Computed values

[revPBE] Rh3Cu2Pd [P-62m]: calculated band gap = 0.0 eV
[HSE06@PBE] α-GeSe [Pnma], sheet, 1 layer: calculated band gap = 1.6 eV [experiment: GeSe (Pnma): band gap = 1.26 eV (nanostructure, 4 layers, diffuse reflectance)]